DFT results

γ-indium monoselenide (No. 160)
functional: PET-MAD-S 1.6+D3(BJ) (machine-learned potential)
remark: without LO-TO splitting
top zone-centre optical mode: 233 cm⁻¹
lab value: highest zone-centre phonon = 227 cm⁻¹ (gamma (layered), Raman)

Mg<sub>5</sub>S<sub>2</sub>Se<sub>2</sub>Te (No. 119)
functional: optB88-vdW
remark: without LO-TO splitting
top zone-centre optical mode: 355 cm⁻¹

CsCl-type MgPd (Pm-3m), +2% uniaxial strain along [001]
functional: AM05
remark: without LO-TO splitting
top zone-centre optical mode: 256 cm⁻¹

Au2Pb (Fd-3m), -1% biaxial strain in the (001) plane
functional: DFT (r2SCAN)
remark: without LO-TO splitting
top zone-centre optical mode: 178 cm⁻¹

strontium magnesium molybdate (Sr<sub>2</sub>MgMoO<sub>6</sub>) (No. 87), -2.4% uniaxial strain along [100]
functional: DFT (PBEsol)
remark: without LO-TO splitting
top zone-centre optical mode: 815 cm⁻¹

CoAl3 (Pm-3m), -1.5% uniaxial strain along [111]
functional: DFT (r2SCAN)
remark: without LO-TO splitting
top zone-centre optical mode: 434 cm⁻¹

TaNbN<sub>2</sub> (No. 187)
functional: PET-OMat-S (machine-learned potential)
remark: without LO-TO splitting
top zone-centre optical mode: 635 cm⁻¹

AlAg3 (Pm-3m)
functional: PET-OMat-S (machine-learned potential)
remark: without LO-TO splitting
top zone-centre optical mode: 185 cm⁻¹

LaYAl2O6 (R32), -0.5% biaxial strain in the (0001) plane
functional: DFT (PBE)
remark: without LO-TO splitting
top zone-centre optical mode: 738 cm⁻¹

2H-gallium(III) phosphide, -1.5% biaxial strain in the (0001) plane
functional: DFT (r2SCAN)
remark: without LO-TO splitting
top zone-centre optical mode: 380 cm⁻¹
lab value: unstrained GaP (zinc blende, F-43m): highest zone-centre phonon = 367 cm⁻¹ (Raman spectroscopy)

TaIr (P4/mmm)
functional: DFT (PBE)
remark: without LO-TO splitting
top zone-centre optical mode: 171 cm⁻¹

α-sodium metaaluminate, +2.4% biaxial strain in the (0001) plane
functional: DFT (PBE)
remark: without LO-TO splitting
top zone-centre optical mode: 620 cm⁻¹

In3Pb (Cmmm)
functional: DFT (PBEsol)
remark: without LO-TO splitting
top zone-centre optical mode: 107 cm⁻¹

NaTlSb2Se4 (C2/m), -1% uniaxial strain along [001]
functional: SevenNet-0 (machine-learned potential)
remark: without LO-TO splitting
top zone-centre optical mode: 164 cm⁻¹

B2 CoFe
functional: DFT (LDA)
remark: without LO-TO splitting
top zone-centre optical mode: 237 cm⁻¹

In<sub>3</sub>SbP<sub>2</sub> (No. 119), -1% biaxial strain in the (110) plane
functional: WC
remark: without LO-TO splitting
top zone-centre optical mode: 304 cm⁻¹
lab value: In3SbP2 (alloy, F-43m): highest zone-centre phonon = 295 cm⁻¹ (film, room-temperature Raman scattering)